First-principles data

* Cu2Ga2Te3Se (C2): r2SCAN+rVV10 volume 26 A^3/atom
* monoclinic CaLaNiFeO6 (No. 7): r2SCAN meta-GGA bulk modulus B0 176 GPa
* tetragonal Cs2MoCl6 (No. 139): r2SCAN meta-GGA volume 31 A^3/atom [experimental value: Cs2MoCl6 (Fm-3m): volume 29.58 Å³/atom (293 K, diffraction)]
* GdCoGa5 (P4/mmm), (112) surface: r2SCAN meta-GGA γ_surf 1.2 J/m^2
* cubic FePd10B3 (No. 225): r2SCAN meta-GGA shear modulus of elasticity 47 GPa, E 130 GPa
* cubic Sc4Ru7Ge6 (No. 229): the RPA on a reaction (on r2SCAN's orbitals, with some energies from r2SCAN) (remark: from its rivals and with the correction of another form of a product) energy released by reactive uptake of N2 in the random-phase approximation 4.78 eV per molecule
* orthorhombic Ru3Al2Ge4 (No. 63): r2SCAN meta-GGA enthalpy of formation -0.3 eV atom⁻¹
* B2 ZrZn, (211) facet: r2SCAN meta-GGA workfunction 3.8 eV
* cubic perovskite NaMgF3: r2SCAN+rVV10 volume 12 A^3/atom [experimental value: NaMgF3 (Pnma): volume 11.25 Å³/atom (250 K, diffraction)]
* orthorhombic YIrAl (No. 62): GGA-PBEsol bulk modulus B0 131 GPa
* Ce3Ta2N6 (I4/mmm): r2SCAN meta-GGA enthalpy of formation -1.6 eV atom⁻¹
* CaCu2Zn9 (I41/amd), temperature: 300: Boltzmann equation in r2SCAN (remark: without scattering by electrons; metallic, and in good metals electrons carry most of the heat; the lattice part leaves out scattering by electrons, so may be too high) lattice thermal conductivity (κxx + κyy + κzz)/3 at 300 K (r2SCAN, BTE) 1.59 W/(m·K), worst-direction phonon thermal conductivity kph at 300 K (Boltzmann transport, r2SCAN) 1.51 W/(m·K), κL anisotropy (max/min) at 300 K from the r²SCAN phonon BTE 1.16
* monoclinic BaSF (No. 12): r2SCAN meta-GGA bulk modulus B0 48 GPa
* tetragonal MnZnGe (No. 129): r2SCAN meta-GGA (remark: the magnetic order is undecided) max. atomic moment 3.41 Bohr magnetons, magnetization 0.81 T, absolute value of the spin polarization at EF 7 %, energy of the lowest non-ferromagnetic order relative to the ferromagnetic state -1 meV per magnetic atom
* orthorhombic Mn2Co3Al (No. 65): r2SCAN meta-GGA shear modulus of elasticity 124 GPa, E 308 GPa
* orthorhombic HoAlO3 (No. 62): r2SCAN meta-GGA ε∞ (r2SCAN) 3.82